compound & space group & system & method & result & lab value \\
\hline
tetragonal barium cyanamide (BaCN2) & I4/mcm & - & DFT (r2SCAN) & atomic volume 16 Å3/atom & - \\
orthorhombic CuTcO4 & Cmcm & - & r2SCAN+rVV10 & atomic volume 13 Å3/atom & - \\
AlN grown at 1250 °C (anion share 1) with Mg at a doping level of 10^17 cm⁻³ & - & - & VASP (PBEsol) & E_A − E_V 0.253 eV & - \\
hexagonal MgTaB4 & P6/mmm & - & PET-OMat, on slabs that it relaxed and DFT didn't & weighted surface energy of the Wulff shape (slabs relaxed by MLIP only) 2.01 J/m2; fraction of the equilibrium crystal shape covered by its dominant {hkl} family, from slabs relaxed only with a machine-learning potential 64 %; flatness of the Wulff polyhedron from surface slabs optimised solely by an ML potential 1.83; elongation of the equilibrium crystal shape from slabs relaxed only with a machine-learning interatomic potential 1; equilibrium morphology sphericity from slabs optimized solely with a machine learning force field 0.88 & - \\
CaCu5-type ThNi5 & - & - & DFT (PBE) & atomic volume 14 Å3/atom & volume = 14.02 Å³/atom (diffraction) \\
tetragonal Cs2PdI4 & P4/mmm & - & r2SCAN+rVV10 & calculated density 4.26 g cm⁻³; energy relative to the most stable decomposition products 33 meV per atom; E_coh per atom 2.80 eV atom⁻¹ & - \\
tetragonal Zr2HgH2 & I4/mmm & (0 0 1) facet & r2SCAN+rVV10 & specific surface energy 2.0 J/m2 & - \\
cubic PdPb2 & Fm-3m & - & r2SCAN+rVV10 & formation enthalpy -0.2 eV atom⁻¹ & - \\
K5Ru4Zn2As6 & I4/mmm & - & r2SCAN+rVV10 & atomic volume 22 Å3/atom & - \\
monoclinic TaSbO5 & Cc & - & DFT (r2SCAN) & calculated density 7.72 g cm⁻³; energy relative to the most stable decomposition products -18 meV per atom; E_coh per atom 5.80 eV atom⁻¹ & - \\
PdCuH & P4/mmm & (101) surface & r2SCAN+rVV10 & work function 5.2 eV & - \\
orthorhombic RaCuN & Cmcm & - & r2SCAN+rVV10 & net magnetization 0.0 μ_B/atom & - \\